| Formula | Symmetry | Case | Theory | Remark | Result | observed |
|---|---|---|---|---|---|---|
| ScBiO4 | I-4 | - | PBEsol | - | C33 16.46 GPa; C44 3.03 GPa; Poisson's ratio (Voigt–Reuss–Hill average) 0.265; longitudinal sound speed in the polycrystalline material 2.124 km s⁻¹; aggregate shear-wave velocity VS 1.200 km s⁻¹; θD from elastic constants 133.0 K | - |
| Fe5CoNi4 | P2/m | -0.5% biaxial strain in the (001) plane | MEAM (force field) | - | mean atomic volume 11.4 Å³/atom | - |
| Hg6SeS2Te3 | P31m | - | PET-OMat-S (machine-learned potential) | - | softest optical mode frequency at q = 0 (negative if unstable) 18.84 cm⁻¹ | - |
| defect chalcopyrite zinc gallium selenide | - | - | HSE06@PBE | - | calculated band gap Eg 2.42 eV | band gap 2.2 eV (defect chalcopyrite, 298 K, approximate) |
| TiNbCo6 | No. 194 | - | PBE | - | magnetic moment per atom 0.57 μB/atom | - |
| PbSi4Ge5 | No. 119 | - | PBEsol | doubtful: it includes the strain energy of another functional's geometry | formation energy from the elements 0.12 eV/atom | - |
| Si2ZrO6 | Immm | - | PBEsol | - | electron band mass 0.50 m_0 | - |
| Mg2Cd3Hg3S8 | No. 16 | - | r2SCAN | - | formation energy from the elements -0.78 eV/atom | - |
| YNbNiZn | No. 6 | - | PBE | - | mean atomic volume 18.2 Å³/atom | - |
| TaSnPt2Te8 | P2/m | +1.5% biaxial strain in the (001) plane, other dimensions held | r2SCAN+D3(BJ) | - | mean nearest-neighbour distance 2.760 Å; minimum first-shell coordination distance d_min of Sn 2.952 Å; maximum first-shell Sn–neighbour separation r_max 2.982 Å | - |
| gold | - | - | r2SCAN | - | mean atomic volume 17.6 Å³/atom | volume 16.88 Å³/atom (293 K, diffraction) |
| Al2PAs | No. 156 | (0001) plane strained biaxially by +3%, remaining dimensions unchanged | GFN1-xTB (tight binding) | without LO-TO splitting | highest-frequency Γ mode without LO–TO splitting 362 cm⁻¹ | - |
| Rb4ZnPAs | No. 160 | at the lattice parameters of K4ZnPAs | HSE06@PBE | - | calculated band gap Eg 1.56 eV | - |
| WSSe | - | sheet | r2SCAN | doubtful | CBM depth below vacuum 4.02 eV | - |
| HfMoCN | No. 156 | - | SevenNet-l3i5 (machine-learned potential) | - | GH 118.0 GPa; E_VRH 316.9 GPa; C11 469.8 GPa; C12 235.6 GPa; C13 274.0 GPa; C33 523.4 GPa | - |
| HfZr2SnS8 | C2/m | - | PET-OMAD-S (machine-learned potential) | - | mean atomic volume 22.7 Å³/atom | - |
| WMoS4 | No. 8 | -2.4% (100) biaxial strain | PBE | - | hole conductivity effective mass (directional harmonic mean) 0.829 m_0 | - |
| Sb2Se2Te | - | free-standing 2D crystal, biaxial strain ε∥ = +1.6% | HSE06@PBE | - | calculated band gap Eg 0.97 eV | - |
| iron | No. 225 | - | PET-OMat-S (machine-learned potential) | - | GH 99.89 GPa; E_VRH 229.3 GPa; C11 168.5 GPa; C12 78.55 GPa; C44 169.1 GPa; Poisson's ratio (Voigt–Reuss–Hill average) 0.148 | Fe (Im-3m): shear modulus 81.6 GPa (293 K), Young's modulus 197 GPa (refined iron), Poisson's ratio 0.29 (Armco iron) |
| Rh2NiCu | No. 8 | -1.5% strain applied along the [100] axis | PET-OMat-S (machine-learned potential) | - | mean atomic volume 12.8 Å³/atom | - |
| VTaN2 | No. 164 | - | MACE-MPA-0 (machine-learned potential) | - | softest optical mode frequency at q = 0 (negative if unstable) 109.8 cm⁻¹ | - |
| Pb2SSe | No. 166 | - | vdW-DF-cx | - | bulk modulus 54 GPa | - |
| germanium | - | - | PBE | without LO-TO splitting | highest-frequency Γ mode without LO–TO splitting 272 cm⁻¹ | highest zone-centre phonon 300.7 cm⁻¹ (diamond, single crystal, 298 K, Raman scattering) |
| cubic cesium lead chloride | - | - | PW91 | - | formation energy from the elements -1.74 eV/atom | - |
| PbSi2C3 | Imm2 | - | PBE | without LO-TO splitting | highest-frequency Γ mode without LO–TO splitting 824 cm⁻¹ | - |
| InY2AlN4 | P3m1 | +1% biaxial strain in the (0001) plane | HSE06@PBE | doubtful: differences from other cells or methods may come from unequal k-meshes, smearings or other settings | calculated band gap Eg 2.05 eV | - |
| tantalum pentoxide | No. 65 | (001) plane strained biaxially by -3.6%, remaining dimensions unchanged | LDA | - | calculated band gap Eg 2.03 eV | unstrained Ta2O5 (phase not stated): band gap 4.0 eV |
| Pd2GeSi | No. 4 | +1.6% (001) biaxial strain | PBEsol | - | mean atomic volume 14.9 Å³/atom | - |
| nickel bromide | No. 164 | pressure: 3 GPa | rVV10 | - | magnetic moment per atom 0.67 μB/atom | - |
| ZrCuPb2 | No. 129 | +1.2% (001) biaxial strain | MACE-MPA-0 (machine-learned potential) | - | total energy per atom referenced to zero strain 2.034 meV atom⁻¹; direction-averaged in-plane stress σip (positive for tension) 1.211 GPa | - |
| pre-perovskite lead titanate | No. 87 | -2.25% (110) biaxial strain | r2SCAN | doubtful: it includes the strain energy of another functional's geometry | total energy per atom referenced to zero strain 2.617 meV atom⁻¹ | - |
| Ir2NiCoAl8 | No. 21 | - | MACE-MPA-0 (machine-learned potential) | - | GH 52.70 GPa; E_VRH 128.4 GPa; Poisson's ratio (Voigt–Reuss–Hill average) 0.218; longitudinal sound speed in the polycrystalline material 4.724 km s⁻¹; aggregate shear-wave velocity VS 2.837 km s⁻¹; θD from elastic constants 377.4 K | - |